Calculated properties

* Ru2TiSi (Fm-3m): GGA-PBE atomic volume 13.5 Å³ per atom
* triclinic lithium manganese orthosilicate (Li<sub>2</sub>MnSiO<sub>4</sub>) (P1, #1): r²SCAN+U atomic volume 10.6 Å³ per atom; vs observed: Li2MnSiO4 (Pmn21): volume 10.52 Å³/atom (295 K, diffraction)
* hexagonal Sr<sub>2</sub>SbI (P6<sub>3</sub>/mmc, #194): r²SCAN+rVV10 atomic volume 39.6 Å³ per atom
* tetragonal potassium cobalt trifluoride (KCoF<sub>3</sub>) (P4/mmm, #123): GGA-PBE atomic volume 13.8 Å³ per atom; vs observed: KCoF3 (Pm-3m): volume 13.49 Å³/atom (diffraction)
* half-Heusler SmNiBi: GGA-PBEsol atomic volume 22.5 Å³ per atom
* rhombohedral Bi<sub>2</sub>SCl (R-3m, #166): r²SCAN+rVV10 atomic volume 30.5 Å³ per atom
* Tl4SnSe3 (I4/mcm): r²SCAN+rVV10 atomic volume 27.8 Å³ per atom
* tetragonal Ba<sub>2</sub>(BF<sub>4</sub>)F<sub>3</sub> (I-4m2, #119): GGA-PBEsol atomic volume 16.3 Å³ per atom